Calculated properties

GeO4Sn (C2, monoclinic) by HSE06 => theoretical band gap 4.06 eV
bismuth aluminum sulfide (BiAlS3) (P3m1, trigonal), atomically thin sheet, 3L by PBE+D3(BJ) => theoretical band gap 0.00 eV
magnesium zinc oxide (MgZn3O4) (Pm-3m, cubic) by HSE06 => theoretical band gap 2.77 eV [expt.: Mg0.25Zn0.75O (alloy, wurtzite, P63mc): band gap 3.8 eV (film, 300 K, optical absorption)]
AlAs2In4P3 (11-20) (R3m, rhombohedral), 8.3 Å slab by PBEsol => theoretical band gap 1.22 eV